Simulation summary

formula & symmetry & case & experiment & functional & remark & calculated band gap [eV] \\
\hline
Cu$_{2}$CdTiS$_{4}$ & I$\bar{4}$2m, No. 121 & uniaxial strain ∥ [100]: -1.5%, transverse dimensions constant & - & PBEsol+SOC & - & 0.63 \\
AlBAs2 & P-4m2 & -3% biaxial strain in the (100) plane & - & HSE12s & - & 0.68 \\
In$_{4}$GaPAs$_{4}$ & R3m, No. 160 & biaxial ε$_{∥}$ = +4.5%, (0001) plane & - & HSE06 & - & 0.24 \\
ZnSc$_{2}$SnN$_{4}$ & I$\bar{4}$, No. 82 & with the lattice vectors of ZnAl$_{2}$SnN$_{4}$ & - & r²SCAN & - & 3.01 \\
GaAl$_{2}$B$_{2}$P$_{5}$ & R3m, No. 160 & with the lattice vectors of GaAl$_{2}$B$_{2}$As$_{5}$ & - & mTASK & - & 1.54 \\
BaPdTe & P-6m2 & - & - & vdW-DF3-opt1 & - & 0.00 \\
tetragonal scheelite BiVO4 & I41/a & +1.5% biaxial strain in the (110) plane & - & HSE06 & - & 3.39 \\
CsLi$_{2}$F$_{3}$ & Immm, No. 71 & - & - & WC & - & 7.19 \\
ZrNbN$_{2}$ & Pmma, No. 51 & - & - & HISS & - & 0.00 \\
TaSe$_{2}$H & R3m, No. 160 & - & - & DSH & - & 2.49 \\
BaPbBO$_{3}$Br & P3, No. 143 & biaxial ε$_{∥}$ = -1.2%, (0001) plane & - & r2SCAN-L & - & 4.05 \\
In$_{5}$P$_{2}$As$_{3}$ & Imm2, No. 44 & - & In5P2As3 (alloy, F-43m): band gap = 0.79 eV (film, 77 K, photoluminescence) & AM05 & - & 0.00 \\
MnAu$_{5}$ & P$\bar{6}$2m, No. 189 & under an applied pressure of 3 GPa & - & MS2 & - & 0.00 \\
SrCaSn2Te3S & Pm & - & - & PBEsol & doubtful: the cells may differ in a second way, such as a distortion that only some of them made, so their differences needn't come from the stated change & 0.99 \\
ScPt2In & P63/mmc & - & - & r²SCAN & - & 0.00 \\
TaIrCu$_{4}$ & F$\bar{4}$3m, No. 216 & - & - & HSE06 & - & 0.00 \\
C15 Cr2Zr & Fd-3m & - & - & AM05 & - & 0.00 \\
Sn$_{3}$ZnO$_{4}$ & Amm2, No. 38 & biaxial ε$_{∥}$ = -2%, (001) plane & - & r2SCAN+D3(BJ) & - & 0.79 \\
In$_{3}$Te$_{4}$ & R$\bar{3}$m, No. 166 & biaxial ε$_{∥}$ = -0.5%, (0001) plane & - & HSE06+D3(BJ) & - & 0.00 \\
YKSe$_{2}$ & P$\bar{3}$m1, No. 164 & with the lattice vectors of YAgSe$_{2}$ & - & HSE06 & - & 2.58 \\
BeCN2 & I-4m2 & at 5 GPa & - & PBE0-1/3 & - & 6.38 \\
MgBeZn$_{2}$Se$_{4}$ & R3m, No. 160 & - & - & r2SCAN0 & - & 3.93 \\
VWRhPt & Pmmm, No. 47 & [100], [001] shear strain component = +4.5% & - & HSEsol & - & 0.00 \\
CaMgAu$_{2}$In$_{2}$ & P$\bar{3}$m1, No. 164 & - & - & r²SCAN & - & 0.00 \\
germanium(IV) selenide (GeSe$_{2}$) & C222$_{1}$, No. 20 & - & GeSe2 (amorphous, glass): optical gap = 2.24 eV (approximate) & DD-r2SCANH & - & 2.31 \\
KTlI$_{2}$ & R3m, No. 160 & - & - & DD-RSH-CAM & - & 4.52 \\
ordered Mg$_{0.25}$Zn$_{0.75}$Se$_{0.25}$S$_{0.25}$Te$_{0.5}$ & Pm, no. 6 & - & - & HSE06 & - & 1.93 \\
In5As3Sb2 & Imm2 & - & InAs0.6Sb0.4 (random alloy without CuPt ordering, F-43m): band gap = 0.12 eV (film, 13 K, photoluminescence) & HSE06 & - & 0.00 \\
BeZnS$_{2}$ & R3m, No. 160 & ε$_{biax}$ = +1.6% in the (0001) plane, all other strains zero & - & r²SCAN & - & 3.45 \\
wurtzite zinc monoxide & - & - & band gap = 3.37 eV (wurtzite, bulk) & DD-r2SCANH & - & 3.32 \\
Ir$_{5}$Au & P4/mmm, No. 123 & - & - & HSE06 & - & 0.00 \\
BaAg2Si2 & I4/mmm & -1% biaxial strain in the (110) plane & - & HSE06 & - & 0.00 \\